First-principles data

Co4 Ti5 W1 (P4/mmm, No. 123), (1 1 0) face, 8.5 Å thick layer / DFT (r2SCAN) / WF: 4.30 eV
FeCo2Ni2 (I4mm) / DFT-PBEsol / polycrystalline transverse sound velocity: 3.387 km/s / θ_D^el: 513.3 K
Rh4 Ru1 (R-3m, No. 166), (10-11) face, 9.2 Å thick layer / DFT (r2SCAN) / specific surface energy: 2.71 J/m2
Co1 Ge2 Hf1 (P4/nmm, No. 129) / PET-OMat-S (machine-learned potential) / shear modulus (VRH average): 76.23 GPa / Young's modulus (Voigt–Reuss–Hill average): 191.6 GPa / C11: 214.1 GPa / C12: 83.16 GPa / C13: 100.9 GPa / C33: 184.2 GPa
C3 Hf2 N1 V2 (Pmmm, No. 47), neutral vanadium monovacancy (v_{V}) (next to 4 C and 2 N), pure-element reservoirs, 32-atom supercell / PET-MAD-S 1.6 (machine-learned potential) / defect formation energy: 3.45 eV
Fe1 Ga1 Ni6 (P4/mmm, No. 123), neutral gallium monovacancy (V_{Ga}), periodic cell with 32 atoms / r2SCAN+rVV10 / density of electronic states g(E) within roughly 0.4 eV on either side of the Fermi level: 0.609 states/eV per atom / DOS spin polarization near E_F: -47.58 % / net μ_spin per cell: 26.15 μ_B / maximum spin magnetic moment on a single atom: 3.208 μ_B
RbAlC2O6 (R-3), neutral Al vacancy, 40-atom cell, from the pure elements / DFT (r2SCAN) / defect formation energy: 13.12 eV
MgLa2Zn (Fm-3m) / r2SCAN+D3(BJ)-ATM / atomic volume: 28.2 Å³ per atom
Ag1 Au1 (Pmma, No. 51), (0 0 1) face, 10.0 Å thick layer / hybrid DFT (HSE06) (remark: doubtful: it includes the strain energy of another functional's geometry) / specific surface energy: 0.79 J/m2
Ga3Al3NAs5 (Pm), neutral Ga vacancy (site 3 of 3), 24-atom cell / r2SCAN-L / density of electronic states g(E) within roughly 0.4 eV on either side of the Fermi level: 0.332 states/eV per atom
ordered Sn0.5Ge0.5SSe (P3m1, No. 156), neutral selenium on the sulfur site (Se_{S}) (next to 3 Ge), periodic cell with 24 atoms / DFT (LDA) / calculated energy separation between the highest filled and lowest empty states: 0.073 eV
ordered Sn0.25Ge0.5Si0.25SeS (P2, No. 3) / PET-OMat-S (machine-learned potential) / formation energy per atom: -0.36 eV per atom
Ge1 Pd3 Pt3 Si2 (P3, No. 143) / v2-sregTM / density of electronic states g(E) within roughly 0.4 eV on either side of the Fermi level: 0.217 states/eV per atom
Ge3 Se5 Sn3 Te1 (P1, No. 1), neutral tellurium on the tin site (Te_{Sn}) (next to 5 Se and 1 Te), periodic cell with 36 atoms / hybrid DFT (HSE06) / calculated energy separation between the highest filled and lowest empty states: 0.000 eV
B2 MgTb, (1 1 0) face, 8.0 Å thick layer / LDA (VWN) / magnetic moment per atom: 3.07 μB/atom
beta-MgAgSb / DFT (r2SCAN) / atomic volume: 22.2 Å³ per atom; vs measured: MgAgSb (I-4c2): volume 22.27 Å³/atom (diffraction)